First-principles data

At the HSE06 hybrid DFT level, Sr2Cu2O5 [Pbam] (ε_[100] = +1.2%, uniaxial) shows a volume of 12.4 Å3/atom.
At the CHGNet 0.3.0+D3(BJ) (machine-learned potential) level, C5H11NO5 [Cc] shows a volume of 7.9 Å3/atom. Experimentally, it has a volume of 8.36 Å³/atom (122 K, diffraction).
At the r2SCAN+rVV10 level, Ta4Ru [I4/m] shows a volume of 16.9 Å3/atom.
At the GGA-PBEsol level, ordered Hg0.75Zn0.25S0.5Se0.5 [Cmm2] shows a volume of 25.5 Å3/atom.
At the r2SCAN+D3(BJ) level, CHN5O3 [Cc] shows a volume of 10.9 Å3/atom. In the lab, it shows a volume of 11.22 Å³/atom (173 K, diffraction).
According to r2SCAN meta-GGA, CsRbLa2O4 [P-6m2] (-2% uniaxial strain along [1-100]) has a volume of 20.2 Å3/atom.
According to HSE06 hybrid DFT, NaRhS2 [P-3m1] has a volume of 17.7 Å3/atom.
According to HSE06 hybrid DFT, Mo3Mg [Pm-3n] has a volume of 15.5 Å3/atom.
At the DFT-LDA level, RbHg2InTe4 [I222] shows a volume of 35.0 Å3/atom.
At the r2SCAN meta-GGA level, Zn3Si2GeP6 [C2] shows a volume of 19.2 Å3/atom.
According to r2SCAN meta-GGA, MnNi5Ga6 [Immm] (+2% biaxial strain in the (001) plane) (remark: not the ground state; doubtful: it relaxed to a cell whose proportions differ from the given one's by over 8%) has a volume of 12.5 Å3/atom.
At the r2SCAN meta-GGA level, Ca4BiSe2Cl [I4/mmm] shows a volume of 28.2 Å3/atom.
At the MEAM (force field) level, MnNi2 [C2/m] shows a volume of 11.4 Å3/atom.
According to r2SCAN meta-GGA, Ba3O [Cmme] has a volume of 55.9 Å3/atom.
At the GGA-PBEsol level, Ca5Au4Mg [P4/mmm] (+1.2% uniaxial strain along [001]) shows a volume of 24.3 Å3/atom.
At the HSE06 hybrid DFT level, ordered CdAlSi0.5Ge0.5O4F [C2] shows a volume of 11.0 Å3/atom.
At the GGA-PBEsol level, Y6AgIn5 [Cmmm] (ε_[001] = +0.8%, uniaxial) shows a volume of 25.2 Å3/atom.
At the GGA-PBEsol level, CaLa2Nb2O9 [I4/mmm] shows a volume of 13.6 Å3/atom.
At the SCAN+rVV10 level, WFe3Si2 [P4/mmm] (at 6 GPa) shows a volume of 10.7 Å3/atom.
According to GGA-PBEsol, Cs3K2AgSb2 [R-3m] (-2.4% equibiaxial strain in (10-10)) has a volume of 38.8 Å3/atom.
According to BEEF-vdW, SnPAs2 [R3m] has a volume of 24.7 Å3/atom.
According to HSE06 hybrid DFT, ordered MgS0.25Se0.75 [Pmm2] has a volume of 25.4 Å3/atom.
At the GGA-PBEsol level, AgAuSnO2 [C2/c] shows a volume of 16.3 Å3/atom.
According to GGA-PBEsol, Ba2TiTaO6 [Fm-3m] has a volume of 13.1 Å3/atom.